Simulation summary

* TaO2F [P4/mmm]: DFT-HSE06 calculated band gap 3.07 eV; vs measured: TaO2F (perovskite-type with empty A site, Pm-3m): band gap = 4.1 eV (powder, diffuse reflectance)
* RbSeO2F [#8]: GW (G0W0@r2SCAN) calculated band gap 5.61 eV
* CaAgAs [#189]: DFT-HSE06 calculated band gap 0.00 eV
* Ca2PF [#59]: GW (G0W0@r2SCAN) calculated band gap 2.55 eV